Calculated properties

compound & space group & case & theory & remark & result & measured \\
\hline
tetragonal Ba2AgCuTe2F2 & P-4m2 & - & r2SCAN & - & electron effective mass 0.34 mₑ & - \\
beta-plumbous oxide & - & - & optB88-vdW & - & cell volume per atom 20 A^3/atom & volume 19.08 Å³/atom (diffraction) \\
TaNbO$_5$ & #6 & +2.4% biaxial strain in the (001) plane & r2SCAN & - & cell parameter a 3.936 Å; b-axis lattice constant 3.948 Å; lattice parameter c 6.731 Å; calculated density 5.871 g/cm3; mean nearest-neighbor separation 1.951 Å; shortest Ta–X distance (X in the first shell) 1.929 Å & - \\
ordered InP$_{0.4}$As$_{0.2}$Sb$_{0.4}$ & #119 & - & r2SCAN & - & bulk modulus K 54 GPa & - \\
ordered Hf$_{0.5}$Zr$_{0.25}$Ti$_{0.25}$O$_2$ & #12 & +0.5% biaxial strain in the (001) plane & HSE06 & - & longest Ti bond length in the first coordination shell 2.005 Å; strain component in the direction normal to (001) -0.641 % & - \\
D022 VPt3 & I4/mmm & -1% uniaxial strain along [001] & SevenNet-0 (machine-learned potential) & - & energy difference ΔE with respect to the unstrained lattice 0.543 meV/atom; σ$_{uniaxial}$ (tensile > 0) -1.139 GPa & - \\
PtNi2Si4 & R-3m & - & PBEsol & - & DOS within ~0.2 eV of E$_F$ 0.268 states/eV per atom; arithmetic mean of the Voigt and Reuss shear moduli 70.08 GPa; aggregate Young's modulus Y (VRH) 186.1 GPa; elastic constant C$_{11}$ 257.1 GPa; elastic constant C$_{12}$ 175.8 GPa; elastic constant C$_{13}$ 92.77 GPa & - \\
CaS$_2$C$_2$O$_6$F$_6$ & #148 & +2.4% biaxial strain in the (0001) plane, other dimensions held & r2SCAN+D3(BJ) & - & electron effective mass 0.87 mₑ & - \\
Co2Ga3 & P-3m1 & +2% uniaxial strain along [0001] & MS0 & - & DOS within ~0.2 eV of E$_F$ 0.825 states/eV per atom & - \\
6R-tantalum disulphide & #160 & -4.5% biaxial strain in the (0001) plane, other dimensions held & rev-vdW-DF2 & - & theoretical electronic band gap 0.0 eV & - \\
Hf5Cr & Cmmm & - & SevenNet-0 (machine-learned potential) & doubtful: it relaxed to a cell whose proportions differ from the given one's by over 8% & ΔE$_f$ 0.0 eV/atom & - \\
CaNi2As2 & P4/nmm & -4.5% biaxial strain in the (001) plane, other dimensions held & TM & doubtful: the k-mesh, or the interpolation on it, may be too coarse & DOS within ~0.2 eV of E$_F$ 0.549 states/eV per atom & - \\
C3H6NSb & C2/c & at 2 GPa & HSE06+D3(BJ) & - & theoretical electronic band gap 4.2 eV & - \\
Nb$_3$TeI$_7$ & #156 & - & r2SCAN+D3(BJ) & - & cell parameter a 7.667 Å; lattice parameter c 6.947 Å; calculated density 6.079 g/cm3; mean nearest-neighbor separation 2.808 Å & - \\
ZrNiSi & #189 & - & PBEsol & - & DOS within ~0.2 eV of E$_F$ 0.541 states/eV per atom & - \\
CdMg$_2$SSe$_2$ & #44 & - & r2SCAN & - & calculated density 3.760 g/cm3; mean nearest-neighbor separation 2.504 Å; cell parameter a 4.191 Å; b-axis lattice constant 12.52 Å; lattice parameter c 5.907 Å; ⟨d⟩ from the Mg site to its 4 NNs 2.536 Å & - \\
MoPt$_3$Co$_2$ & #187 & - & PET-OMat-S (machine-learned potential) & - & ΔE$_f$ -0.1 eV/atom & - \\
tetragonal β-bismuth sesquioxide & - & -0.5% uniaxial strain along [110] & HSE06 & - & theoretical electronic band gap 2.8 eV & unstrained Bi2O3 (β, tetragonal, P-421c): band gap 2.58 eV \\
Zn$_6$S$_4$SeTe & #156 & - & r2SCAN & - & calculated density 4.681 g/cm3; mean nearest-neighbor separation 2.366 Å; cell parameter a 3.925 Å; lattice parameter c 19.33 Å; ⟨d⟩ from the Zn site to its 4 NNs 2.411 Å & - \\
LiRu3C & Pm-3m & - & r2SCAN & - & ΔE$_f$ 0.3 eV/atom & - \\
ordered Ta$_{0.2}$Nb$_{0.8}$N & #166 & at 1.5 GPa & PBEsol & - & cell volume per atom 10 A^3/atom & - \\
GdYSb$_2$ & #166 & - & PBEsol & - & ΔE$_f$ -1.2 eV/atom & - \\
Zr$_2$Ti$_4$GeAs$_2$ & #38 & - & PBEsol & - & cell volume per atom 17 A^3/atom & - \\
Cs$_2$WCl$_4$I$_2$ & #139 & - & LDA & - & cell volume per atom 30 A^3/atom & - \\